First-principles data

With HSE06 hybrid DFT, we obtain for monoclinic TaCrIr₁₀ in C2/m a cell volume per atom of 14.2 A^3/atom.
With SCAN, we obtain for orthorhombic Cs₂PdSe₂ in Immm a cell volume per atom of 32.4 A^3/atom.
Calculations on tetragonal NbZn₂ in I4/mmm with TM (remark: doubtful: the cell isn't fully relaxed) yield a cell volume per atom of 14.9 A^3/atom. Experiment gives NbZn2 (P63/mmc) a volume of 15.02 Å³/atom (diffraction).
Calculations on trigonal Cu₂In₃ in P3̄m1 with r2SCAN+SOC yield a cell volume per atom of 19.2 A^3/atom.
Calculations on hexagonal SnMgSe₂ in P6₃mc (uniaxial [11̄00] strain of +1.6%) with BEEF-vdW yield a cell volume per atom of 30.2 A^3/atom.
Calculations on WC-type VN in P-6m2 with r2SCAN meta-GGA yield a cell volume per atom of 8.5 A^3/atom. Measurements on VN (Fm-3m) find a volume of 8.82 Å³/atom (293 K, diffraction).
Calculations on tetragonal ZrTa₂Nb₃ in P4/mmm with revTPSS yield a cell volume per atom of 18.4 A^3/atom.
Calculations on monoclinic CsRbAl₂S₄ in C2 with DFT (PBEsol) yield a cell volume per atom of 29.0 A^3/atom.
With HISS, we obtain for Fr2BaCl4 in I4/mmm a cell volume per atom of 45.2 A^3/atom.
Calculations on tetragonal YLuPAsO₈ in I4̄m2 with DFT (PBEsol) yield a cell volume per atom of 12.2 A^3/atom.
Calculations on trigonal LaScPt₂Ga₂ in P3̄m1 with optB88-vdW yield a cell volume per atom of 20.1 A^3/atom.
With OFR2, we obtain for monoclinic YHOSe in P2₁/m (under biaxial strain of -1.5% in the (001) plane) a cell volume per atom of 16.0 A^3/atom.
Calculations on tetragonal MgCuPd₂ in P4/mmm with MS1 yield a cell volume per atom of 14.1 A^3/atom.
Calculations on rock-salt barium telluride in Fm3̄m (under biaxial strain of -1.5% in the (001) plane) with WC yield a cell volume per atom of 41.0 A^3/atom. Experimentally, unstrained BaTe (Fm-3m) has a volume of 42.62 Å³/atom (diffraction).
Calculations on orthorhombic MgVO₃ in Cmcm (uniaxial [001] strain of -1%) with DFT (PBEsol) yield a cell volume per atom of 13.8 A^3/atom. Measurements on unstrained MgVO3 (Cmmm) find a volume of 13.88 Å³/atom (diffraction).
Calculations on CsAgCaTe2 in I-4m2 with DFT (PBEsol) yield a cell volume per atom of 35.3 A^3/atom.
With PET-MAD-S 1.6 (machine-learned potential), we obtain for tetragonal GaAl₂BN₄ in I4̄2m a cell volume per atom of 9.3 A^3/atom.
Calculations on tetragonal MgScNO in P4/mmm with MACE-MPA-0 (machine-learned potential) yield a cell volume per atom of 10.8 A^3/atom.
With r2SCAN meta-GGA, we obtain for rhombohedral ordered InP₀.₅Sb₀.₅ in R3m a cell volume per atom of 30.3 A^3/atom.
With DFT-LDA, we obtain for Al3PAs2 in P3m1 a cell volume per atom of 21.6 A^3/atom.
Calculations on tetragonal TaPO₅ in P4/nmm with PET-OMAD-S (machine-learned potential) yield a cell volume per atom of 11.9 A^3/atom. Measurements on TaPO5 (P21/c) find a volume of 14.08 Å³/atom (diffraction).
With DFT (PBEsol), we obtain for monoclinic Sc₂TlO₄F in C2/m a cell volume per atom of 11.3 A^3/atom.
Calculations on tetragonal ZrTaN in P4/nmm with DFT (PBEsol) yield a cell volume per atom of 14.2 A^3/atom.
With r2SCAN meta-GGA, we obtain for rhombohedral LaPdCu₂ in R3m a cell volume per atom of 19.3 A^3/atom.